Simulation summary

r2SCAN predicts that the (001) surface of LaMnCoSi2 (I-4m2) (ending in La over Si) has a work function φ of 2.4 eV.

r2SCAN predicts that the (100) surface of V2MnRu (P4/mmm) (ending in half a plane of V over MnRu) has an on-site magnetic moment μ of the outermost V atoms of 2.17 μ_B and an on-site magnetic moment μ of the outermost Ru atoms of 0.77 μ_B.

r2SCAN+U predicts that the (10-11) Cl8Mn3Na2 surface (R-3m) (terminated by Cl over Cl and 2 Mn, from the bulk band edges) has an IP of 7.1 eV.

r2SCAN gives the (011) Sc2YZn surface (Immm) (terminated by Sc over Zn and, on the other side, terminated by Y over Sc) a mean E_surf of 1.39 J m-2 and an isotropic part of the mean tensile surface stress of 1.0 N/m.

HSE06 predicts that the (001) surface of IrGa3 (P42/mnm) (ending in half a plane of Ga over IrGa, from the bulk band edges) has an IP of 3.9 eV.

r2SCAN predicts that the (110) surface of Ta3Ni2Si (Fd-3m) (ending in half a plane of Ni over 2 Ta and, on the other side, ending in half a plane of Ni over Ta2Ni2Si) has a mean E_surf of 2.86 J m-2 and an isotropic part of the mean tensile surface stress of 2.5 N/m.

r2SCAN+rVV10 with HSE06 band edges gives a Cr substitutional on Mg (Cr_Mg) in ordered Mg0.75Hg0.25Se (P-43m) a zero-phonon transition energy for electron capture by the q = +1 defect of 1.19 eV, a lattice relaxation energy for electron capture by the +1 charge state of 0.38 eV, a mean phonon energy of the q → q − 1 electron-capture transition with q = +1 of 24 meV, a Huang–Rhys factor S (lower bound, electron capture, q = +1) of 15.8, a classical nonradiative multiphonon (NMP) barrier for electron capture in charge state +1 of 0.43 eV and a vertical emission energy for radiative electron capture by the +1 state of 0.81 eV.

PBE0 predicts that a pair made of a Hf substitutional on Si and a Mg substitutional on Si (Hf_Si–Mg_Si) in α-quartz O2Si has a complex binding energy for (Hf_Si–Mg_Si) (q = -1) from Hf_Si (q = 0) + Mg_Si (q = -1) (positive means attraction) of 0.56 eV and a complex binding energy for (Hf_Si–Mg_Si) (q = -2) from Hf_Si (q = 0) + Mg_Si (q = -2) (positive means attraction) of -0.05 eV.

r2SCAN+U predicts that the (110) MnO4S surface (Cmcm) (terminated by half a layer of Mn over O) has a filled surface-state level above E_v of 0.28 eV, an unoccupied surface-state position below the conduction band edge of 0.33 eV and an average surface stress (f_xx + f_yy)/2 (positive in tension) of -1.0 N/m.

r2SCAN predicts that the (110) surface of C15 LaPt2 (Fd-3m) (ending in half a plane of Pt over LaPt) has an average surface stress (f_xx + f_yy)/2 (positive in tension) of 0.9 N/m.

r2SCAN with HSE06 band edges predicts that a Mg substitutional on Ga (Mg_Ga) in Ga5O12Y3 (Ia-3d) (16a site (0, 0, 0), most favorable growth conditions for the defect) (remark: further charges may be stable) has a defect formation energy at the valence band maximum (q = +1) of 2.15 eV, a defect formation energy at the valence band maximum (q = 0) of 1.58 eV and a defect formation energy at the valence band maximum (q = -1) of 2.69 eV.

r2SCAN gives PtSn4 (Ccce) a volume of 24 Å³/atom. Experiment gives PtSn4 (Ccce) a volume of 23.39 Å³/atom (diffraction).

r2SCAN with HSE06 band edges gives a N substitutional on O (N_O) in clinopyroxene CaGe2MgO6 (8f position, fractional coordinates 0.14, 0.03, 0.01, synthesis conditions most favouring the defect) a defect formation energy at the valence band maximum (q = +3) of -0.18 eV, a defect formation energy at the valence band maximum (q = +2) of 0.71 eV, a defect formation energy at the valence band maximum (q = +1) of 1.17 eV, a defect formation energy at the valence band maximum (q = 0) of 2.78 eV and a defect formation energy at the valence band maximum (q = -1) of 4.89 eV.

HSE06 predicts that interstitial Ag (Ag_i) in delafossite AgInO2 (R-3m) has an E(0/1+) - E_VBM of 1.56 eV and an E_CBM - E(0/1+) of 0.06 eV.

r2SCAN predicts that the (111) rock-salt AsZr surface (terminated by half a layer of Zr over As) has a surface energy σ of 1.7 J m-2.

r2SCAN+rVV10 with HSE06 band edges gives Cr on Mg's site in CaAl2Si2-type BaMg2As2 (P-3m1) (in the growth that favours it most) a defect formation energy at the valence band maximum (q = +3) of 0.84 eV, a defect formation energy at the valence band maximum (q = +2) of 0.07 eV, a defect formation energy at the valence band maximum (q = +1) of 0.26 eV, a defect formation energy at the valence band maximum (q = 0) of 0.81 eV and a defect formation energy at the valence band maximum (q = -1) of 1.86 eV.